Computed values

CrNi9Ge2 [P4/mmm] was studied in r2SCAN, where its formation enthalpy equals -0.14 eV/atom. Within r2SCAN, YAlN2 [Pna21] is found to have a formation enthalpy of -1.61 eV/atom. Within HSE06, AuAlO2 [R-3m] is found to have a formation enthalpy of -1.93 eV/atom. Zr2B3 [Cmcm] was studied in r2SCAN, where its formation enthalpy equals -0.93 eV/atom. Suzuki-type Na6MgBr8 was studied in HSE06, where its formation enthalpy equals -1.71 eV/atom. Within r2SCAN, Na5TaO5 [C2/c] is found to have a formation enthalpy of -2.20 eV/atom. In experiments on ZnSnAs2 (I-42d), the formation enthalpy is -58.6 kJ/mol. Within r2SCAN+rVV10, chalcopyrite ZnSnAs2 [I-42d] is found to have a formation enthalpy of -0.25 eV/atom. Within r2SCAN, MgSnN2 [Pna21] is found to have a formation enthalpy of -0.50 eV/atom. Within r2SCAN, ordered AgI0.8Cl0.2 [R3m] is found to have a formation enthalpy of -0.35 eV/atom. Within r2SCAN, CePt3B [P4mm] is found to have a formation enthalpy of -0.97 eV/atom. Within r2SCAN, MgZr2Rh3 [P-3m1] is found to have a formation enthalpy of -0.84 eV/atom. NaRhBi [Pnma] was studied in r2SCAN+rVV10, where its formation enthalpy equals -0.24 eV/atom. Within r2SCANh, Bi2Te4O11 [C2/c] is found to have a formation enthalpy of -1.14 eV/atom. Within HSE06, Ca3Mo2O9 [C2/c] is found to have a formation enthalpy of -2.52 eV/atom. Within HSE06, La2Be2O5 [C2/c] is found to have a formation enthalpy of -3.21 eV/atom. Within r2SCAN+rVV10, LaNiCl [P-3m1] is found to have a formation enthalpy of -1.40 eV/atom. Within r2SCAN, Ba2AuCd5 [Cmcm] is found to have a formation enthalpy of -0.41 eV/atom. Zr2SnN [P63/mmc] was studied in r2SCAN, where its formation enthalpy equals -1.22 eV/atom. In experiments on Li3In2 (R-3m), the formation enthalpy is -130.5 kJ/mol, or -0.2705 eV/atom (298 K, solution calorimetry in liquid tin). Within r2SCAN, Li3In2 [R-3m] is found to have a formation enthalpy of -0.38 eV/atom. Within r2SCAN, MgTi3N4 [Cmmm] is found to have a formation enthalpy of -1.75 eV/atom. Lu2(CN2)3 [R-3c] was studied in r2SCAN, where its formation enthalpy equals -0.91 eV/atom. HoPdGa2 [Cmcm] was studied in r2SCAN, where its formation enthalpy equals -0.86 eV/atom. Within r2SCAN, Ca3BiO6 [R-3] is found to have a formation enthalpy of -2.25 eV/atom. Within HSEsol, TlTeS [P1] is found to have a formation enthalpy of -0.17 eV/atom.